Calculated properties

r2SCAN meta-GGA gives CaZn<sub>2</sub>Al<sub>2</sub> (I4/mmm) a bulk modulus of 69 GPa. r2SCAN meta-GGA predicts that Ag2SiF6 (C2/m) has an electrons per atom (filled shells, Ag 4d) of 10, a band centre from the valence band top (filled shells, Ag 4d) of -0.41 eV, an electrons per atom (filled shells, Si 3p) of 0.6, a band centre from the valence band top (filled shells, Si 3p) of -6.11 eV, an electrons per atom (filled shells, F 2p) of 5.6 and a band centre from the valence band top (filled shells, F 2p) of -4.12 eV. r2SCAN meta-GGA gives Cu<sub>2</sub>GaBS<sub>4</sub> (I-4) a hole mass (in the ab plane) of 1.4 m_e and a hole mass (along c) of 1.1 m_e. r2SCAN meta-GGA gives FeNiAl<sub>2</sub> (P4/mmm) a formation energy of -0.4 eV/atom. Experiment gives AlFe0.5Ni0.5 (alloy, Pm-3m) a formation enthalpy of -89 kJ/mol, or -0.4612 eV/atom (high-temperature direct synthesis calorimetry). r2SCAN meta-GGA gives PuGa<sub>6</sub> (P4/nbm) a colour CIELAB (L*) of 82, a colour CIELAB (a*) of 0.00, a colour CIELAB (b*) of -1 and a colour CIELAB (C*) of 1. r2SCAN+rVV10 predicts that KGeICl<sub>2</sub> (P2<sub>1</sub>/m) has a quadrupole coupling size (Ge) of 44.6 MHz, a highest NQR line (Ge) of 7.43 MHz, a field gradient Vzz (I) of 45.1 ×10²¹ V/m², a field gradient's asymmetry (I) of 0.16, a quadrupole coupling size (I) of 750 MHz and a highest NQR line (I) of 224 MHz. r2SCAN meta-GGA gives Sc<sub>5</sub>Rh<sub>2</sub> (C2/c) an interband ε2 (3 eV) of 14 and an interband ε2 (5 eV) of 7.2. r2SCAN shifted to the HSE06 gap predicts that Na<sub>2</sub>ErYS<sub>4</sub> (P2/m) (remark: 4f levels left out) has an onset of direct absorption at 1 per μm of 4.09 eV, a calculated onset above band gap of 0.84 eV, an onset of direct absorption at 10 per μm of 4.14 eV, a direct absorption at 589 nm of 0.00 per μm and an efficiency of an ideal solar cell 0.5 μm thick by direct absorption of 0.0 %. r2SCAN with spin–orbit coupling gives Ba<sub>2</sub>CaPbSe<sub>4</sub> (P2/m) a valence spin splitting of 0.00 meV, a valence spin splitting coefficient α of 0.00 eV Å, a conduction spin splitting of 0.00 meV and a conduction spin splitting coefficient α of 0.00 eV Å. r2SCAN meta-GGA gives YPd4Al3 (R-3m) a states at the Fermi level per eV per atom of its element (Y 4d) of 0.66, a states at the Fermi level per eV per atom of its element (Pd 4d) of 0.14 and a states at the Fermi level per eV per atom of its element (Al 3p) of 0.29. r2SCAN meta-GGA predicts that YTaN<sub>2</sub> (P6<sub>3</sub>/mmc) has a plasma frequency of 0.93 eV, a rms Fermi velocity of 4.10 ×10⁵ m/s, a resistivity times mean free path of 253 ×10⁻¹⁶ Ω m², a lowest plasma frequency of 0.87 eV, a highest plasma frequency of 0.96 eV and a resistivity times mean free path along best axis of 238 ×10⁻¹⁶ Ω m². r2SCAN+rVV10 gives NiFeSe2 (P-4m2) a field gradient Vzz (Ni) of -4.04 ×10²¹ V/m², a field gradient's asymmetry (Ni) of 0.59, a quadrupole coupling size (Ni) of 15.8 MHz, a highest NQR line (Ni) of 8.35 MHz, a field gradient Vzz (Fe) of 1.21 ×10²¹ V/m² and a field gradient's asymmetry (Fe) of 0.00.